Task: estimate the optB86b-vdW result for rhenium tetraboride in P6₃/mmc.
Answer: bulk modulus 311 GPa

Task: estimate the r2SCAN result for CdI2-type magnesium diiodide.
Answer: calculated band gap 4.22 eV

Q: What does HSE06 give for rock salt lutetium(III) nitride?
A: The calculated band gap is 0.89 eV.
In the lab, LuN (Fm-3m) shows a band gap of 1.6 eV (rock-salt).

Q: What does r2SCANh give for pentasilver orthoperiodate in R-3c (on the r2SCAN structure)?
A: The calculated band gap is 0.96 eV.
When it is measured, the band gap is 1.4 eV (optical).

Q: What does PBE give for orthorhombic zinc germanium dinitride in Pna2₁?
A: The volume is 11.7 Å³ per atom.
When it is measured, the volume is 11.40 Å³/atom (diffraction).

Task: estimate the r2SCAN0 result for zircon-type europium(III) vanadate.
Answer: formation energy -3.05 eV per atom

Q: What does LAK give for AsSeI in P2₁/c?
A: The volume is 35.7 Å³ per atom.
Experiment gives it a volume of 30.09 Å³/atom (diffraction).

Q: What does BEEF-vdW give for lanthanum calcium oxoborate in Cm?
A: The elastic constant C33 is 143 GPa, the elastic constant C44 is 31.5 GPa and the elastic constant C66 is 39.7 GPa.